Calculated properties

OFR2 run on ordered W₀.₅Mo₀.₅Pt₂ in P4/mmm, +0.8% uniaxial strain parallel to [001] finished: calculated band gap Eg = 0.00 eV
HSE06 run on MgScCu in I4mm finished: calculated band gap Eg = 0.00 eV
GGA-PBEsol run on TiWCAs in P-6m2 finished: calculated band gap Eg = 0.00 eV
HSE06 run on Na₃Sc₂AlSb₃H₃ in R3 finished: calculated band gap Eg = 1.14 eV
HSE06 run on FeB-type manganese monoboride in Pnma, +1% biaxial strain parallel to (100) finished: calculated band gap Eg = 0.00 eV [lab value: unstrained MnB (Pnma): band gap = 0 eV (a metal, no gap)]
HSE06 run on W₂O₂IBr₃ in P1 finished: calculated band gap Eg = 0.00 eV
HSE06 run on Nb₂WMoC₄ in Cm finished: calculated band gap Eg = 0.00 eV
GGA-PBEsol run on NiSnF₆ in R-3 finished: calculated band gap Eg = 1.24 eV
LDA+SOC run on 1T-titanium(IV) telluride finished: calculated band gap Eg = 0.00 eV [lab value: band gap = 0 eV (metallic, no gap)]
HSE06 run on Sb3GaN2As2 in Cmm2 finished: calculated band gap Eg = 0.00 eV
HISS+SOC run on B₄PAs₂Sb in Pmm2 finished: calculated band gap Eg = 1.57 eV
QSGW run on LiSc₂TaO₆ in R3 finished: calculated band gap Eg = 7.69 eV